DFT results

When Ba2InBiO (P21/m, No. 11) is calculated with r2SCAN+rVV10, the magnitude of the Bi quadrupole coupling constant is 384 MHz, the highest Bi NQR frequency is 63.9 MHz, the electric field gradient (EFG) Vzz at oxygen nuclei is 5.55 ×10²¹ V/m², the EFG asymmetry (O) is 0.38, the magnitude of the O quadrupole coupling constant is 3.43 MHz and the highest O NQR frequency is 1.00 MHz.
When HfVGa (I4/mmm, No. 139) is calculated with r²SCAN, the C11 is 169 GPa, the C12 is 123 GPa, the C13 is 80.7 GPa, the C33 is 286 GPa, the C44 is 91.7 GPa and the C66 is 151 GPa.
We ran r2SCAN+rVV10 on C4H5N3O5 (Cmc21, No. 36) and found that its occupation n_2p per C atom is 2.0, its barycentre of the filled part of the C 2p band referenced to the valence band edge Ev is -6.27 eV, its occupation n_1s per H atom is 0.4, its barycentre of the filled part of the H 1s band referenced to the valence band edge Ev is -7.48 eV, its occupation n_2p per O atom is 4.7 and its barycentre of the filled part of the O 2p band referenced to the valence band edge Ev is -3.54 eV.
When C12H14Cl2N2Pd (P-1, No. 2) is calculated with r2SCAN+rVV10, the conduction-band effective mass is 28.00 mₑ.
When ZrCuAu2Zn2 (P-3m1) is calculated with r²SCAN, the mean Bader atomic volume of zirconium is 14.0 Å³, the mean Bader atomic volume of copper is 13.6 Å³, the mean Bader atomic volume of gold is 22.8 Å³ and the mean Bader atomic volume of zinc is 12.6 Å³.
We ran r²SCAN on La2Cu4Ga3Si (P-4m2) and found that its unscreened Drude plasma energy is 4.44 eV, its unscreened plasma energy (minimum over polarisation directions) is 3.30 eV, its lowest plasmon excitation energy is 13.53 eV, its quasi-static Q_LSPR (−ε1/ε2) at 633 nm is 0.32, its solar-weighted absorptance of an optically thick sample is 39 % and its light transmittance τv of a 10 nm layer is 29 %.
We ran r²SCAN on Ta4WIr5 (P4/mmm, No. 123) and found that its plasma frequency ωp is 7.09 eV, its Fermi-surface rms average of vF is 6.75 ×10⁵ m/s, its bulk resistivity × electron mean free path is 7.05 ×10⁻¹⁶ Ω m², its minimum plasma energy ħω_p is 6.04 eV, its highest plasma frequency ωp in any direction is 7.57 eV and its ρλ along the most favorable axis is 5.99 ×10⁻¹⁶ Ω m².
We ran r2SCAN+U on CuNiO2 (P63/mmc, No. 194) and found that its 450 nm reflectance is 9 %, its 550 nm reflectance is 20 %, its 633 nm reflectance is 34 % and its 650 nm reflectance is 34 %.
When Ba2NpO3N (Immm, No. 71) is calculated with r²SCAN, the hole effective mass along the b axis is 1.4 mₑ and the m*h,∥c is 9.2 mₑ.
We ran r²SCAN on Tm (Fm-3m) (remark: metallic, and in good metals electrons carry most of the heat) and found that its Pugh ratio (K/G) is 1.91, its longitudinal wave velocity is 2.73 km/s, its shear wave velocity is 1.52 km/s, its average speed of sound is 1.69 km/s, its Debye temp. is 162 K and its amorphous limit of the lattice thermal conductivity is 0.33 W/(m·K). Experiment gives Tm (P63/mmc) a longitudinal speed of sound of 3.009 km/s (293 K), a transverse speed of sound of 1.77 km/s and a Debye temperature of 200 K (low-temperature limit).
We ran HSE on Sr3Cr2HfO9 (C2, No. 5) and found that its largest sphere-integrated Cr moment magnitude is 1.65 μ_B.
When Tl2Sc2NpS6 (C2/m, No. 12) is calculated with r2SCAN+rVV10, the maximum spin moment within an atomic sphere is 2.92 μ_B.
When NH4Sm(C2O4)(SO4)·H2O (P21/c, No. 14) is calculated with r2SCAN+rVV10, the occupation n_2p per C atom is 1.8, the barycentre of the filled part of the C 2p band referenced to the valence band edge Ev is -6.30 eV, the occupation n_3p per S atom is 1.2, the barycentre of the filled part of the S 3p band referenced to the valence band edge Ev is -5.80 eV, the occupation n_2p per O atom is 4.8 and the barycentre of the filled part of the O 2p band referenced to the valence band edge Ev is -2.93 eV.
When Y2Mo3O12 (C2/c, No. 15) is calculated with r²SCAN, the C11 is 130 GPa, the C12 is 30.3 GPa, the C13 is 74.6 GPa, the C22 is 128 GPa, the C23 is 60.7 GPa and the C33 is 132 GPa.
We ran r²SCAN on TaPdAu4 (C2/m, No. 12) and found that its formation energy is -0.1 eV/atom.
When Ta3Mn3N (I41md, No. 109) is calculated with r²SCAN, the formation energy is -0.5 eV/atom.